Computed values

We ran PBEsol on monoclinic ordered Si1.5Ge0.5C in Cm (-0.75% biaxial strain in the (001) plane) and found that its density of states within about 0.4 eV of the Fermi energy is 0.137 states/eV per atom, its ΔE vs. the undeformed cell is 1.299 meV per atom and its average in-plane stress (σxx + σyy)/2 (tensile > 0) is -1.887 GPa.
We ran HSE03 on Sr3PbO4 in Pm-3m and found that its calculated band gap is 2.03 eV.
When HfZrTi2Te8 in P2/m (-0.75% uniaxial strain along [100]) is calculated with HSE06+D3(BJ), the calculated band gap is 0.00 eV.
When Si3GeC4 in Amm2 is calculated with HSE06, the cell parameter a is 3.107 Å, the b lattice parameter is 7.501 Å, the lattice parameter c is 7.632 Å, the density is 3.827 g/cm3, the average nearest-neighbor distance ⟨dNN⟩ is 1.876 Å and the shortest C–neighbor distance in the first coordination shell is 1.865 Å.
When C4HN5 in P21/c (+0.5% uniaxial strain along [100]) is calculated with GW (G0W0@PBEsol), the calculated band gap is 6.61 eV.
As measured, Ca2CrSbO6 (P21/c) has a saturation moment per atom of 0.236 μB (powder, 5 K, magnetometry). We ran HSE06 on monoclinic Ca2CrSbO6 in C2/m and found that its magnetic moment is 0.30 μB/atom.
We ran MACE-MPA-0 (machine-learned potential) on tetragonal Ba4PBiSe in I4mm and found that its minimum optical phonon frequency ω_min at the Γ point (imaginary modes negative) is -62.33 1/cm.
We ran PBEsol+DMFT on hexagonal LuNi5 in P6/mmm and found that its maximum dynamically screened moment of a d shell in the paramagnetic state is 0.178 Bohr magnetons, its largest equal-time local magnetic moment of any d shell is 1.032 Bohr magnetons and its quasiparticle mass renormalization is 1.758.
We ran PBEsol on orthorhombic Fe12GaGe3 in Imm2 (spins alternating (010) planes) and found that its mean atomic volume is 11.2 Å³ per atom.
When orthorhombic YLuO3 in Pnma (+3% biaxial strain in the (100) plane, other dimensions held) is calculated with PBE0, the calculated Eg (direct) is 6.341 eV.
We ran DD-r2SCANH on triclinic C22H24Te4 in P-1 and found that its calculated band gap is 2.54 eV.
As measured, C26H16O2 (P21/c) at ambient pressure has a volume of 10.26 Å³/atom (296 K, diffraction). We ran PET-OMat-S+D3(BJ) (machine-learned potential) on C26H16O2 in P21/c (at 0.5 GPa) and found that its mean atomic volume is 9.4 Å³ per atom.
When Sc3InS6 in Cmc21 is calculated with PET-MAD-S 1.6 (machine-learned potential), the isotropic shear modulus μ (Hill approximation) is 30.76 GPa, the polycrystalline Young's modulus (Hill) is 80.32 GPa, the ν (Hill average) is 0.306, the longitudinal wave velocity of the polycrystalline aggregate is 5.566 km/s, the transverse sound velocity vt of the polycrystalline aggregate is 2.945 km/s and the Debye temperature derived from elastic moduli is 357.0 K.
We ran r2SCAN on Mg2Fe2Ge2N in C2/m (+1.5% biaxial strain in the (010) plane) and found that its cell parameter a is 10.56 Å, its b lattice parameter is 3.651 Å, its lattice parameter c is 6.576 Å, its density is 5.320 g/cm3, its average nearest-neighbor distance ⟨dNN⟩ is 2.076 Å and its shortest N–neighbor distance in the first coordination shell is 1.727 Å.
We ran PBEsol on Li2MgY3S6 in C2/m and found that its Debye temperature derived from elastic moduli is 416.4 K.
We ran PBEsol on orthorhombic Mn3Sb in Cmcm (remark: doubtful: it relaxed to a cell whose proportions differ from the given one's by over 8%) and found that its mean atomic volume is 14.0 Å³ per atom.
When tetragonal Ta2Re in I4/mmm (on the lattice of Ta2Cr) is calculated with HSE06, the calculated band gap is 0.00 eV.
We ran vdW-DF2 on monoclinic Sr2HfIrO6 in C2/m (at 10 GPa) and found that its magnetic moment is 0.10 μB/atom.
Experimentally, unstrained NbRu2Al (Fm-3m) has a volume of 14.43 Å³/atom (diffraction). We ran PBEsol on tetragonal NbRu2Al in P4/mmm (-0.5% biaxial strain in the (100) plane) and found that its mean atomic volume is 14.3 Å³ per atom.
When CoNi12Au3 in P4/mmm is calculated with LDA, the magnetic moment is 0.50 μB/atom.
When tetragonal ZrHf4Co in P4/mmm is calculated with HSE06, the mean atomic volume is 20.3 Å³ per atom.
When tetragonal Au2CdSiS4 in I-42m is calculated with LC-ωPBE, the calculated band gap is 5.97 eV.
We ran SevenNet-l3i5+D3(BJ) (machine-learned potential) on orthorhombic H5PCl2 in Imm2 and found that its enthalpy of formation is -0.30 eV atom⁻¹.
We ran r2SCAN+D3(BJ)-ATM on C18Br6 in Fdd2 (at 3 GPa) and found that its calculated band gap is 1.38 eV.
We ran r2SCAN on hexagonal Sr2PdLiAs2 in P-6m2 and found that its cell parameter a is 4.351 Å, its lattice parameter c is 8.641 Å, its density is 5.139 g/cm3, its average nearest-neighbor distance ⟨dNN⟩ is 2.771 Å, its shortest As–neighbor distance in the first coordination shell is 2.512 Å and its distance from As to its farthest first-shell neighbor is 2.512 Å.
When monoclinic ordered Y2CoIn0.5Ga1.5 in Cm (+3% uniaxial strain along [010], other dimensions held) is calculated with PBEsol, the density of states within about 0.2 eV of the Fermi energy is 0.793 states/eV per atom, the ΔE vs. the undeformed cell is 5.409 meV per atom and the longitudinal stress in uniaxial tension (+) or compression (−) is 2.715 GPa.
We ran BEEF-vdW on tetragonal LaY2O4I in P4/mmm and found that its mean atomic volume is 19.8 Å³ per atom.
When Pt5Ni3 in Cmmm is calculated with MS-B86bl (remark: doubtful: it includes the strain energy of another functional's geometry), the enthalpy of formation is -0.10 eV atom⁻¹.
We ran SOGGA11 on monoclinic PtNb2S4Se2 in C2/m (+2.4% biaxial strain in the (010) plane) and found that its density of states within about 0.2 eV of the Fermi energy is 0.184 states/eV per atom.
When cubic W4NiGaS8 in F-43m is calculated with optB86b-vdW (remark: doubtful: it includes the strain energy of another functional's geometry), the enthalpy of formation is -0.72 eV atom⁻¹.
We ran AM05 on Ta4Co3 in P6/mmm and found that its density of states within about 0.2 eV of the Fermi energy is 0.985 states/eV per atom.
We ran PBEsol on cubic InTi4NiSe8 in F-43m and found that its mean atomic volume is 21.0 Å³ per atom.